Simulation summary

r2SCAN run on ceria (cerium dioxide) in Fm-3m, uniaxially strained by +2.4% along [110] (remark: without LO-TO splitting) finished: top zone-centre optical mode = 439 cm^-1 [measured: unstrained CeO2 (cubic fluorite, Fm-3m): highest zone-centre phonon = 462 cm⁻¹ (powder, Raman spectroscopy)]
WC run on Ca2Li3 in P-3m1 (remark: without LO-TO splitting) finished: top zone-centre optical mode = 410 cm^-1
PBEsol run on InTm2 in P63/mmc finished: net magnetization = 0.94 μB per atom
TASK run on SnGe in P3m1 finished: computed energy band gap = 0.00 eV
rev-vdW-DF2 run on A15 Nb3Si finished: density of states within about 0.2 eV of the Fermi energy = 1.372 states/eV per atom
PBEsol run on Cu4Ti3Zr in P4mm finished: density of states within about 0.2 eV of the Fermi energy = 0.625 states/eV per atom, G_Hill = 62.26 GPa, Young's modulus (Voigt–Reuss–Hill average) = 162.7 GPa, C11 = 234.8 GPa, C12 = 66.66 GPa, C13 = 116.0 GPa
PET-OMAD-S (machine-learned potential) run on Ru6YP4 in P-6m2 finished: average volume per atom = 13.7 Å³ per atom
PBEsol+D3(BJ) run on CdMgO2 in R-3m, +1.6% isotropic strain within the (0001) plane finished: average volume per atom = 11.1 Å³ per atom
optPBE-vdW run on Li3PSe4 in I-42m finished: directionally averaged hole effective mass (harmonic mean) = 1.060 m_0, G_Hill = 10.78 GPa, Young's modulus (Voigt–Reuss–Hill average) = 28.69 GPa, C11 = 40.49 GPa, C12 = 20.97 GPa
PBEsol run on digallium triselenide in I41md, +2.4% isotropic strain within the (001) plane finished: frequency of the lowest Γ-point optical mode (negative values denote imaginary frequencies) = 40.16 cm^-1, relative permittivity εr (electronic contribution, averaged over directions) = 6.093, mean long-wavelength refractive index = 2.468, signed birefringence (nε − nω) = -0.119 [measured: unstrained Ga2Se3 (F-43m): refractive index = 2.7 (Wemple-DiDomenico fit to the index from reflectance below the gap); unstrained Ga2Se3 (phase not stated): electronic permittivity = 8.9]
r2SCAN run on BiLaO2Se in I4mm finished: unit cell dimension a = 3.961 Å, lattice constant c = 12.47 Å, crystal density = 7.788 g/cm^3, avg. NN distance rNN = 2.497 Å, mean La–neighbor distance (4 nearest neighbors) = 2.424 Å
EV93 run on Cd6S5Te in P3m1 finished: computed smallest direct gap = 0.475 eV